First-principles data

With r²SCAN, we obtain for a sheet of TiO2 an E_vac − E_CBM of 5.55 eV.

Calculations on SnO2 (P6222) with GGA-PBE yield a crystal density of 3.611 g/cm3, a mean nearest-neighbor separation of 1.944 Å, a lattice parameter a of 6.020 Å, a lattice parameter c of 6.624 Å and a mean distance between the tin site and the 4 closest atoms of 1.944 Å. In experiments on SnO2 (cassiterite, P42/mnm), the density is 7 g/cm³ (synthetic).

Calculations on cubic RePb2InO6 (Fm-3m) with GGA-PBEsol yield a DOS within ~0.2 eV of EF of 0.348 states/eV per atom and a spin polarization near the Fermi level of 84.27 %.

Calculations on tetragonal SnHfSr2O6 (I4/m) with GGA-PBE yield a static dielectric constant ε0 of 26.1.

Calculations on orthorhombic HgMgH3F (Amm2) with PET-MAD-S 1.6 (machine-learned potential) yield a ΔEf of -0.58 eV atom⁻¹.

With GGA-PBE, we obtain for δ-WC (at 8 GPa) an average volume per atom of 10.3 Å^3/atom. Experimentally, WC (P-6m2) at ambient pressure has a volume of 10.32 Å³/atom (diffraction).

Calculations on hexagonal V2Ta2CN3 (P-6m2) with GGA-PBE (remark: doubtful) yield a DOS within ~0.2 eV of EF of 0.537 states/eV per atom.

With r2SCAN+rVV10, we obtain for rhombohedral V2O3 (-2.4% uniaxial strain along [0001]) a calculated band gap of 0.00 eV. In the lab, unstrained V2O3 (monoclinic, antiferromagnetic insulator, C2/c) shows a band gap of 0.75 eV (single crystal, optical conductivity).

With r²SCAN, we obtain for rhombohedral ZnGeTi2O6 (R3) (-3% biaxial strain in the (0001) plane) an out-of-plane strain normal to (0001) of 5.816 %.

Calculations on perovskite RbMnF3 (Pm-3m) (-4.5% biaxial strain in the (001) plane) with GGA-PBEsol yield a net spin moment of 0.00 μ_B/atom.

With RPBE, we obtain for hexagonal WNbTaC3 (P-62c) a DOS within ~0.4 eV of EF of 0.449 states/eV per atom.

Calculations on orthorhombic In3BiSe2Te4 (Imm2) with PET-OMAD-S (machine-learned potential) yield an average volume per atom of 28.4 Å^3/atom.